| Compound | Symmetry | Case | Theory | Calculated E_gap [eV] | experiment |
|---|---|---|---|---|---|
| spinel Si3N4 | - | biaxially strained by +0.75% in the (001) plane | HSE06@PBE | 4.59 | unstrained Si3N4 (c (cubic), Fd-3m): band gap 4.8 eV |
| ordered W0.5Mo0.5S2 | P-6m2 | under uniaxial strain of -1% in the [1-100] direction | DFT (PBE) | 0.81 | unstrained W0.5Mo0.5S2 (alloy, P63/mmc): band gap 1.4 eV (photoluminescence at ambient conditions) |
| W2MoCo | Fm-3m | under uniaxial strain of +1.6% in the [111] direction | DFT (PBEsol) | 0.00 | - |
| fluorite-type PbF2 | - | biaxially strained by +3% in the (111) plane | HSE06@PBE | 5.68 | unstrained PbF2 (cubic, Fm-3m): band gap 5.0 eV |
| Cs3YBr6 | Fm-3m | at 6 GPa | DFT-LDA | 4.16 | - |
| ordered ZrGe0.5Si0.5O4 | I-4 | - | DFT (PBEsol) | 4.11 | - |
| Hf3Si3N8 | Imm2 | pressurized to 4 GPa | HSE06@PBE | 2.74 | - |
| ordered Nb0.5Ta0.5MoS4 | Imm2 | - | optB88-vdW | 0.00 | - |
| AgF | Pm-3m | +1% biaxial strain in the (001) plane | DFT (PBEsol) | 0.00 | unstrained AgF (phase not stated): band gap 2.8 eV (single crystal, indirect) |
| NbW3 | Cmmm | - | DFT (PBEsol) | 0.00 | - |
| ScInGaN3 | C2/c | - | optB88-vdW | 1.47 | - |
| Ba2SrTi3O9 | P4/mmm | -1.5% uniaxial strain along [100] | r2SCAN meta-GGA | 2.18 | - |